hexagonal WP (tungsten phosphide) [P-6m2, #187] by DFT-LDA -> atomic volume 14.0 A^3/atom; vs observed: WP (Pnma): volume 14.39 Å³/atom (diffraction)
β-silicon nitride, P63 before optimization by r²SCAN -> atomic volume 10.4 A^3/atom; vs observed: volume 10.42 Å³/atom (diffraction)
monoclinic Nb5Ta2C7 [C2/m, #12], C2/m ordered phase, 38% dissimilar pairs by GGA-PBE -> atomic volume 11.2 A^3/atom
tetragonal Sn2GeC [P-4m2, #115], external pressure of 6 GPa by PET-OMat-S (machine-learned potential) -> atomic volume 21.0 A^3/atom